Calculated properties

w-BN (No. 186) was studied in HSE06, where its calculated smallest direct gap equals 9.969 eV. In the lab, BN (hexagonal (h-BN), P63/mmc) shows a smallest direct gap of 6.45 eV (film, doped, 300 K, photocurrent excitation spectroscopy).